DFT results

[rev-vdW-DF2] indium antimonide (P4/nmm): density = 7.106 g/cm³, mean distance to the nearest neighbour = 3.282 Å, lattice constant a = 3.282 Å, lattice constant c = 10.27 Å, mean distance from the In site to its 12 nearest neighbours = 3.370 Å [expt.: InSb (cubic, F-43m): density 5.78 g/cm³]
[GGA-PBE] ordered NbAs₀.₂₅P₀.₇₅ (Cm), +1.6% biaxial strain in the (100) plane, other dimensions held: mean distance to the nearest neighbour = 2.576 Å, shortest distance from P to its first shell of neighbours = 2.560 Å, longest distance from P to its first shell of neighbours = 2.612 Å
[GGA-PBE] Fe₂MnSi (R3̄m), -0.75% biaxial strain in the (11-20) plane (remark: doubtful): volume = 10.8 Å³ per atom [expt.: unstrained Fe2MnSi (Fm-3m): volume 10.92 Å³/atom (diffraction)]
[PET-OMat-S (machine-learned potential)] TiZrZn₂O₆ (C2/m), +1% biaxial strain in the (001) plane: energy relative to the unstrained cell = 1.648 meV/atom, mean in-plane stress, positive in tension = 2.074 GPa